DFT results

[r2SCAN+U] SrFe2O4 (I-4): formation enthalpy = -2.1 eV/atom
[r2SCAN meta-GGA] VRh2Pd2 (Cmcm): crystallographic density D_x = 11.15 g/cm3, cohesive energy E_c = 5.02 eV/atom, D(E_F) = 0.938 per eV per atom
[DFT (PBE)] LiCrP2S6 (P2/c): cell volume per atom = 23 Å^3/atom
[r2SCAN meta-GGA] Ba2LaRuO6 (R-3): computed minimum vertical gap between the valence and conduction bands = 1.31 eV
[DFT (PBE)] TiRe2 (I4/mmm): crystallographic density D_x = 15.42 g/cm3, energy relative to competing phases = -30 meV atom⁻¹, cohesive energy E_c = 7.32 eV/atom, D(E_F) = 0.54 per eV per atom
[r2SCAN+rVV10] Ba(N3)Cl (P21/m): computed bandgap energy = 4.5 eV
[r2SCAN meta-GGA] Hg2Nb3TeS6 (P-62m): formation enthalpy = -0.9 eV/atom
[r2SCAN+rVV10] Rb2Tl8S5 (C2): net spin moment = 0.0 μB/atom
[DFT (PBE)] ScSCl (P63mc): cell volume per atom = 27 Å^3/atom
[r2SCAN+U] hetaerolite (zinc manganite): largest site-resolved magnetic moment = 3.33 μB, μ_0M = 0.00 T, energetic preference for ferromagnetism over the lowest-lying alternative ordering = -44.1 meV per magnetic atom
[DFT (PBE)] Mn5O8 (C2/m): crystallographic density D_x = 4.90 g/cm3, energy relative to competing phases = -16 meV atom⁻¹, cohesive energy E_c = 5.09 eV/atom, D(E_F) = 0.05 per eV per atom [experiment: density = 4.85 g/cm³ (monoclinic, 293 K)]
[r2SCAN meta-GGA] Mg(BF4)Br (C2/c): cell volume per atom = 15 Å^3/atom
[rev-vdW-DF2] PdIF (I4mm): formation enthalpy = -0.7 eV/atom
[r2SCAN+U] NiMnAc2O6 (I4/m): formation enthalpy = -2.8 eV/atom
[r2SCAN meta-GGA] CaO6 (Pmm2): formation enthalpy = -0.7 eV/atom
[r2SCANh] K2Hg(NO3)4 (P-421c), without spin polarization: formation enthalpy = -0.7 eV/atom
[r2SCAN meta-GGA] LiOsSi (Pnma): cell volume per atom = 14 Å^3/atom
[r2SCAN+rVV10] LiBaSrPt3 (R3m): cell volume per atom = 20 Å^3/atom
[DD-r2SCANH with spin-orbit coupling] Ag5SbS4 (Cmc21): computed bandgap energy = 1.6 eV [experiment: band gap = 1.6 eV (stephanite)]
[r2SCAN meta-GGA] Sr12(O2)13 (P-1): net spin moment = 0.0 μB/atom
[r2SCAN+U] CaLaNiO4 (I4mm) (remark: the magnetic order is undecided): largest site-resolved magnetic moment = 1.15 μB, μ_0M = 0.13 T, modulus of the electron spin polarization P(E_F) = 100 %, energetic preference for ferromagnetism over the lowest-lying alternative ordering = 1 meV per magnetic atom
[r2SCAN+U+rVV10] K3NaFeCl6 (C2/m): crystallographic density D_x = 1.60 g/cm3, energy relative to competing phases = 120 meV atom⁻¹ [experiment: K3NaFeCl6 (rinneite, R-3c): density = 2.3 g/cm³]
[r2SCAN meta-GGA] Hf5TaFeIn (P4mm): formation enthalpy = -0.1 eV/atom
[HSEsol] Y4Si2BrCl3 (P3m1): net spin moment = 0.0 μB/atom
[DFT (PBE)] NaGaTe2 (I-42d): formation enthalpy = -0.6 eV/atom
[DFT (PBE)] EuMg2Sb2 (P-3m1): formation enthalpy = -0.8 eV/atom
[r2SCAN meta-GGA] Li3MgNi4O8 (P-1): formation enthalpy = -1.7 eV/atom
[r2SCAN+rVV10] magnesiochromite (magnesium chromite): cell volume per atom = 10 Å^3/atom [experiment: volume = 10.33 Å³/atom (diffraction)]
[r2SCAN meta-GGA] Hf2CS MAX phase (P63/mmc): crystallographic density D_x = 11.20 g/cm3, cohesive energy E_c = 7.31 eV/atom, D(E_F) = 0.14 per eV per atom
[DFT (PBE)] beta-silver orthovanadate: formation enthalpy = -1.1 eV/atom
[HSE06 hybrid DFT] CsRbIn2F6 (I-4): computed bandgap energy = 4.1 eV
[r2SCAN meta-GGA] NiAs-type chromium(II) selenide: largest site-resolved magnetic moment = 3.71 μB, μ_0M = 1.21 T, modulus of the electron spin polarization P(E_F) = 100 %, energetic preference for ferromagnetism over the lowest-lying alternative ordering = 28 meV per magnetic atom [experiment: ordered moment = 2.9 μB (powder, for Cr, in the basal plane, neutron diffraction)]